Calculated properties

HfZr3Mo2N6 (P-3m1) by PBE -> average volume per atom 11.6 Å³ per atom
cubic rubidium hexabromotellurate by HSE06@PBE -> computed band gap 2.69 eV [measured: optical gap = 2.07 eV (powder, UV-visible absorption edge)]
L12 FeNi3 (Pm-3m) by PBEsol (remark: without LO-TO splitting) -> highest Γ-point phonon frequency 288 cm⁻¹
LiCu2 (P6/mmm) by PBE+D3(BJ) -> frequency of the lowest Γ-point optical mode (negative values denote imaginary frequencies) 66.45 cm⁻¹
CrFeHgZn (P4mm), at 6 GPa by RPBE (remark: not the ground state; doubtful: it relaxed to a cell whose proportions differ from the given one's by over 8%) -> density of electronic states g(E) within roughly 0.2 eV on either side of the Fermi level 0.644 states/eV per atom, mean magnitude of the group velocity on the Fermi surface 2.884 10⁵ m/s, spin polarisation near the Fermi level -38.89 %, maximum local spin moment 3.356 μ_B
cubic perovskite lead titanate by GLLB-SC -> computed band gap 3.05 eV
GeBiSbTe4, isolated sheet, +4% in-plane uniaxial strain perpendicular to the shortest lattice vector, other dimensions fixed by PET-MAD-S 1.6 (machine-learned potential) -> strain energy per atom 8.298 meV atom⁻¹, uniaxial stress (tension positive) 2.841 N/m
SrCaSn2O6 (P4/mmm) by PW91 -> average volume per atom 13.9 Å³ per atom
LiPt (Pm-3m) by r2SCAN -> B_0 122 GPa
ZrWO5 (I4mm) by CHGNet 0.3.0 (machine-learned potential) -> average volume per atom 20.0 Å³ per atom
Ca2FeCoO6 (Fm-3m) by PET-OMat-S (machine-learned potential) -> B_0 132 GPa
zirconium nitride iodide, isolated sheet by HSE06@PBE -> computed band gap 1.71 eV
SiGe (Cm), -3% (010) biaxial strain by PET-MAD-S 1.6 (machine-learned potential) -> strain energy per atom 19.98 meV atom⁻¹, mean biaxial stress (tension positive) -5.247 GPa
HfW2MoN4 (P-3m1), +3% (10-10) biaxial strain by MACE-MPA-0 (machine-learned potential) -> average volume per atom 10.9 Å³ per atom
Ti2NbMoC4 (R3m) by PET-OMat-S (machine-learned potential) -> Hill shear modulus 169.5 GPa, VRH Young's modulus 423.1 GPa, C11 498.5 GPa, C12 158.4 GPa, C13 183.4 GPa, C33 471.9 GPa
In2GaAlP4 (Cm) by PBEsol -> mean P-site bond distance (CN = 4) 2.456 Å